DFT results

Within PBEsol, zinc gallium sulfide (Zn5Ga2S8) [I-4m2] is found to have a static dielectric constant of 9.6.
Within PBEsol, AlPS4 [I-4] (+0.5% biaxial strain in the (001) plane) is found to have a volume of 22.0 Å³/atom. Measurements on unstrained AlPS4 (P222) find a volume of 23.99 Å³/atom (diffraction).